Computed values

MnNiAl (P63/mmc), -1% uniaxial strain along [1-100]; revPBE; density of states within about 0.2 eV of the Fermi level: 0.648 states/eV per atom; spin polarisation near the Fermi level: -44.41 %; largest spin moment on one atom: 2.993 μB
InS (Fm-3m); PET-OMAD-S (machine-learned potential); volume: 22.0 Å³ per atom [lab value: InS (Pnnm): volume = 23.29 Å³/atom (diffraction)]
NiCu3 (Cmmm, orthorhombic); AM05; volume: 11.0 Å³ per atom
YSeH (P-6m2, hexagonal), +2.4% [11-20] uniaxial strain; PET-OMAD-S+D3(BJ) (machine-learned potential); energy relative to the unstrained cell: 4.521 meV/atom; uniaxial stress, positive in tension: 3.759 GPa
chalcopyrite copper gallium selenide, -1% [110] uniaxial strain; PBEsol; energy relative to the unstrained cell: 0.578 meV/atom; uniaxial stress, positive in tension: -0.867 GPa
SnGeS2 (Pmn21, orthorhombic), under +5.4% shear between [001] and [100]; PBEsol0 (remark: doubtful: the k-points may have missed a band edge, or a crossing of bands); computed band gap: 1.81 eV
Li6CoCl8 (Fm-3m, cubic), (111) in-plane biaxial strain of -0.8%; PBE (remark: doubtful: the average over energy may be far from the value at the Fermi level itself, and can even change the other way); density of states within about 0.4 eV of the Fermi level: 0.260 states/eV per atom; spin polarisation near the Fermi level: -96.38 %
W2Mo3 (C2/m), +1.5% uniaxial strain along [100]; r²SCAN; lattice constant a: 9.951 Å; lattice constant b: 3.150 Å; lattice constant c: 7.096 Å; density: 13.68 g/cm³; mean distance to the nearest neighbour: 2.730 Å; shortest distance from W to its first shell of neighbours: 2.732 Å
In2AlPAs2 (I-4m2, tetragonal), same cell size and shape as In2GaPAs2; HSE06+D3(BJ); computed smallest direct gap: 1.197 eV
HfMoWTiO8 (Pmmm, orthorhombic); LAK; spin polarisation near the Fermi level: 88.93 %; largest spin moment on one atom: 1.889 μB
W2S3Se (P3m1, trigonal); PBE; mean electron effective mass: 0.50 electron masses
TaSiC2 (P3m1), P3m1 order with 12% unlike pairs; RPBE; density of states within about 0.4 eV of the Fermi level: 0.216 states/eV per atom